First-principles data

Within r2SCAN+D4, Y5Pb3 [P63/mcm] is found to have a volume of 29.2 Å³/atom.
corundum-type Co4Nb2O9 was studied in DFT-r2SCAN, where its volume equals 10.8 Å³/atom. As measured, it has a volume of 10.96 Å³/atom (diffraction).
Within optB86b-vdW, GdPd3 [Pm-3m] is found to have a volume of 17.3 Å³/atom. As measured, GdPd3 (Pm-3m) has a volume of 16.98 Å³/atom (diffraction).
Within SCAN, δ-WC is found to have a volume of 10.3 Å³/atom. Experimentally, it has a volume of 10.38 Å³/atom (diffraction).